Calculated properties

chalcopyrite CuAlTe2
functional: PBE
unit-cell parameter a: 6.098 Å
c-axis lattice parameter: 12.093 Å
experimental value: a = 5.96, c = 11.77 Å (chalcopyrite, 298 K)

FeB-type MnB
functional: AM05
unit-cell parameter a: 5.344 Å
lattice constant b: 2.957 Å
c-axis lattice parameter: 4.065 Å
experimental value: a = 5.56, b = 2.977, c = 4.145 Å (diffraction, on the paper's own axes)

cubic Laves phase GdFe2
functional: BEEF-vdW
unit-cell parameter a: 7.402 Å
experimental value: a = 7.43 Å (MgCu2 type, powder, X-ray diffraction)

La2Zr2O7 in Fd-3m
functional: PBE
unit-cell parameter a: 10.858 Å
experimental value: a = 10.793 Å (298 K)

BiVO2(SeO3)2 in No. 14
functional: rev-vdW-DF2
unit-cell parameter a: 6.811 Å
lattice constant b: 7.171 Å
c-axis lattice parameter: 27.204 Å
beta: 90.39 degrees

Cs2SnP2Se6 in No. 14
functional: r²SCAN+D4
unit-cell parameter a: 10.136 Å
lattice constant b: 12.876 Å
c-axis lattice parameter: 11.361 Å
beta: 94.36 degrees

Ni2SiO4 in Fd-3m
functional: rev-vdW-DF2
unit-cell parameter a: 8.079 Å
experimental value: a = 8.044 Å (spinel, single crystal, single-crystal X-ray diffraction)

PbCu2O2 in No. 15
functional: vdW-DF-cx
unit-cell parameter a: 8.095 Å
lattice constant b: 8.197 Å
c-axis lattice parameter: 6.079 Å
beta: 133.08 degrees
experimental value: a = 8.223, b = 8.289, c = 6.015 Å (diffraction, on the paper's own axes)